[r²SCAN] Ca2Sn (Pnma): cell volume per atom = 32 Å³/atom
[r²SCAN] CaLaTiMoO6 (No. 7): cell volume per atom = 12 Å³/atom
[r2SCAN+rVV10] BaAl2Te4 (No. 66): mass density = 4.72 g/cm3, decomposition energy (negative if stable) = -68 meV/atom, E_coh per atom = 3.88 eV atom⁻¹
[r2SCAN+rVV10] ZnBe3MnS5 (No. 156): calculated band gap Eg = 1.8 eV
[r²SCAN] YAlB4 (No. 55): shear modulus μ = 160 GPa, Young's modulus of elasticity = 371 GPa
[r²SCAN] LiAuF6 (No. 148): F2 release energy = 1.59 eV per molecule, mass loss as F2 in the first decomposition step = 12.0 %
[HSE06] Sn2SbS2I3 (No. 36): calculated Eg (direct) = 1.36 eV; vs expt.: Sn2SbS2I3 (orthorhombic, Cmcm): band gap = 1.77 eV
[HSE06] TlSiTe2 (No. 14): calculated band gap Eg = 1.4 eV
[GGA-PBE] Ni2PSe (No. 187): shear modulus μ = 37 GPa, Young's modulus of elasticity = 103 GPa
[GGA-PBE] NaMnVF6 (P-31c): ΔHf = -2.7 eV atom⁻¹
[r²SCAN] ThSeS (Pnma): high-frequency relative permittivity = 9.29
[r2SCAN+U with independent particles and HSE06's gap, at 589 nm] MnHfF6 (Pmn21), gap: HSE06, wavelength: 589, thickness: 500: n(589 nm) = 1.62, birefringence at 589 nm = 0.054
[r²SCAN] TaOsSi (No. 189): ΔHf = -0.6 eV atom⁻¹
[r2SCAN+U+rVV10] Mn4AsCl5 (No. 74): cell volume per atom = 33 Å³/atom
[GGA-PBE] 10H-SiC (No. 156): cell volume per atom = 11 Å³/atom; vs expt.: volume = 10.34 Å³/atom (diffraction)
[r2SCAN+rVV10] BaMg2Sb2 (No. 164): mass density = 4.44 g/cm3, decomposition energy (negative if stable) = -112 meV/atom, E_coh per atom = 3.25 eV atom⁻¹; vs expt.: density = 4.47 g/cm³ (Al2CaSi2 type, X-ray density)
[r2SCAN+rVV10] Cs4CdBi2 (No. 166): mass density = 4.47 g/cm3, decomposition energy (negative if stable) = -10 meV/atom, E_coh per atom = 1.87 eV atom⁻¹
[r2SCAN+U] Sr2MnWO6 (I4/m): mass density = 6.54 g/cm3, decomposition energy (negative if stable) = -38 meV/atom; vs expt.: Sr2MnWO6 (cubic, (NH4)3FeF6 type, Fm-3m): density = 6.59 g/cm³ (calculated from lattice constant)
[r²SCAN] NaPd3B (No. 191): ΔHf = -0.3 eV atom⁻¹
[AFQMC on cohesion (with the RPA's size correction)] Li2CaGeO4 (No. 121): auxiliary-field QMC cohesive energy E_coh = 5.01 eV atom⁻¹, relative correlation contribution to the cohesive energy = 35 %
[r²SCAN] Heusler Co2MnGa (No. 225): calculated band gap Eg = 0.0 eV; vs expt.: band gap = 0 eV (a metal, no gap)
[r²SCAN] LuAu2 (No. 139): cell volume per atom = 20 Å³/atom
[r2SCAN+U+rVV10] CrHfF6 (No. 139): largest atomic magnetic moment = 3.16 μB, magnetization = 0.00 T, energy by which FM order is favored over the best competing order = -1 meV per magnetic atom
[r²SCAN] K3CrSe4 (No. 42): mass density = 3.25 g/cm3, decomposition energy (negative if stable) = 110 meV/atom, E_coh per atom = 3.03 eV atom⁻¹, total density of states (TDOS) at EF = 0.61 per eV per atom
[r²SCAN] RaBiO3 (No. 225): mass density = 9.37 g/cm3, E_coh per atom = 4.39 eV atom⁻¹, total density of states (TDOS) at EF = 0.034 per eV per atom
[r2SCAN+U] Cd5Ni2O8 (No. 71): cell volume per atom = 13 Å³/atom
[HSE06] CmBO3 (No. 11): ΔHf = -3.0 eV atom⁻¹
[r²SCAN] LaPdPb (No. 189): bulk modulus = 80 GPa
[HSE06] NaTiF4 (No. 14): calculated Eg (direct) = 3.61 eV
[r²SCAN] EuMgSi (No. 62): ΔHf = -0.5 eV atom⁻¹
[r²SCAN] ScMnSi (No. 62): magnetic moment per atom = 0.0 μ_B/atom
[r2SCAN+rVV10] Rb2NaNiCl6 (No. 225): largest atomic magnetic moment = 1.02 μB, magnetization = 0.05 T, magnitude of the spin polarization at the Fermi level = 100 %, energy by which FM order is favored over the best competing order = 13.3 meV per magnetic atom